Calculated properties

At the LDA+SOC level, a sheet of PtS2 (P-3m1) (3 layers) shows a computed smallest direct gap of 1.052 eV.
At the PBEsol+D3 level, Al1 Li1 S2 (P3m1) shows a computed smallest direct gap of 1.487 eV.
At the LDA level, the (110) surface of chalcopyrite AgGaSe2 (I-42d) (8.4 Å film) shows a computed smallest direct gap of 1.382 eV. Experimentally, bulk AgGaSe2 (I-42d) has a band gap of 1.8 eV (powder, optical band gap).
According to HSE06@PBE, a sheet of Ge4SSe3 (Pmc21) (2 layers) has a computed smallest direct gap of 1.655 eV.
At the HSE level, a (101)-oriented beta-Cu₂HgI₄ surface (film 11.1 angstroms in thickness) shows a computed smallest direct gap of 2.047 eV. In the lab, Cu2HgI4 (I-42m) shows a band gap of 1.96 eV (film, optical measurement).
According to rVV10, a nanosheet of Mo1 Se1 Te1 (Pnma) (thickness 1 layer) has a computed smallest direct gap of 1.204 eV.
According to LDA, a (110)-oriented zinc-blende GaSb surface (film 4.4 angstroms in thickness) has a computed smallest direct gap of 1.227 eV. In experiments on bulk GaSb (sphalerite, F-43m), the band gap is 0.72 eV.
At the rev-vdW-DF2 level, a nanosheet of I2 Zr1 (Pmn2₁) (2-layer) shows a computed smallest direct gap of 0.402 eV. In experiments on bulk I2 Zr1 (β (WTe2 type), Pmn21), the band gap is 0.1 eV (approximate, electrical).
At the HSE level, a (101̄0)-oriented Ga1 In5 N6 surface (P31m) (film 15.6 angstroms in thickness) shows a computed smallest direct gap of 1.188 eV.
At the HSE06@PBE level, Ga3 Se1 Te2 (Cm) shows a computed smallest direct gap of 1.264 eV. In experiments on Ga3 Se1 Te2 (alloy, C2/m), the band gap is 1.78 eV (nanostructure, room-temperature photoluminescence).
At the LDA level, Al4 As5 Ga1 (R3m) shows a computed smallest direct gap of 0.981 eV.
According to HSE06@PBE, a (001)-oriented Na3 P1 S4 surface (I4̄3m) (film 17.3 angstroms in thickness) has a computed smallest direct gap of 3.452 eV. Measurements on bulk Na3 P1 S4 (P-421c) find a band gap of 4.05 eV (powder, UV-vis diffuse reflectance).
At the GGA-PBE level, a (100)-oriented orthorhombic ZnSiN₂ surface (Pna2₁) (film 13.2 angstroms in thickness) shows a computed smallest direct gap of 2.002 eV.
According to PBEsol+D3(BJ), a (101̄0)-oriented wurtzite ZnO surface (P6₃mc) (film 5.6 angstroms in thickness) has a computed smallest direct gap of 1.551 eV. Experiment gives bulk ZnO (wurtzite, P63mc) a band gap of 3.2 eV.
At the PW91 level, a (112̄0)-oriented Ag1 Bi1 S2 surface (R3̄m) (film 8.1 angstroms in thickness) shows a computed smallest direct gap of 1.036 eV.
At the LDA level, Al1 O3 Sc1 (C2/m) shows a computed smallest direct gap of 4.278 eV.
At the r2SCAN+D3(BJ) level, a sheet of In2SeS (P3m1) (1 layer) shows a computed smallest direct gap of 2.205 eV.
At the rev-vdW-DF2 level, Ge2Sb2Se5 (P-3m1) (remark: doubtful: the gap is so narrow that the bands may be crossed or inverted) shows a computed smallest direct gap of 0.101 eV.
At the HSE level, a (112̄0)-oriented As2 In3 Sb1 surface (P3m1) (film 8.8 angstroms in thickness) shows a computed smallest direct gap of 1.397 eV.
According to PBE0@PBE, a (100)-oriented orthorhombic MgSiN₂ surface (Pna2₁) (film 10.6 angstroms in thickness) has a computed smallest direct gap of 4.346 eV. In the lab, MgSiN2 (Pna21) shows a smallest direct gap of 6.35 eV (film, optical transmittance).
According to HSE06@PBE, S3 Se1 Sn2 (Cm) has a computed smallest direct gap of 1.990 eV.
According to HSE03, a (110)-cut slab of As1 In1 (thickness ≈ 9 Å, N substituted for the outermost As) (remark: doubtful: the gap is so narrow that the bands may be crossed or inverted) has a computed smallest direct gap of 0.098 eV.
At the HSE06@PBE level, wurtzite SnC shows a computed smallest direct gap of 1.781 eV.
At the PBE0@PBE level, a sheet of AuBr (P42/ncm) (1 layer) shows a computed smallest direct gap of 3.669 eV.